DFT results

formula & space group & method & volume [Å³/atom] & measured \\
\hline
SrP & P-62m & r²SCAN+rVV10 & 28.1 & volume 28.14 Å³/atom (diffraction) \\
BaSr2Zn4 & Immm & DFT (r2SCAN) & 30.1 & - \\
sarcopside-type nickel phosphate & P21/c & r²SCAN+U & 10.7 & volume 10.65 Å³/atom (diffraction) \\
tetragonal yttrium oxyfluoride & - & DFT (r2SCAN) & 13.3 & YOF (R-3m): volume 13.10 Å³/atom (diffraction) \\
La2Ga2Ge3 & C2/m & DFT (r2SCAN) & 23.8 & - \\
Ni8Pd3As4 & Fm-3m & DFT (r2SCAN) & 12.4 & - \\
Ga4SnSb2Te & I-4 & hybrid DFT (HSE06) & 29.5 & - \\
BaGdPd4Si4 & P4/mmm & DFT (r2SCAN) & 19.2 & - \\
Ca3Al2O6 (tricalcium aluminate) & P1 & DFT (r2SCAN) & 15.0 & Ca3Al2O6 (Pm-3m): volume 13.43 Å³/atom (diffraction) \\
Co3Pt8 & C2/m & DFT (r2SCAN) & 14.4 & - \\
Ni2Ir & Immm & DFT (r2SCAN) & 12.0 & - \\
gamma-SeO2 & Pmc21 & HSE06+D3 & 14.0 & SeO2 (P42/mbc): volume 14.58 Å³/atom (139 K, diffraction) \\
Sc6SbSe5 & C2/m & DFT (r2SCAN) & 21.2 & - \\
MgIr2Be2 & P4/mbm & DFT (r2SCAN) & 11.7 & - \\
Ca2Cu15Zn2 & R-3m & DFT (r2SCAN) & 13.8 & - \\
HfZr4N4 & C2/m & DFT (r2SCAN) & 13.3 & - \\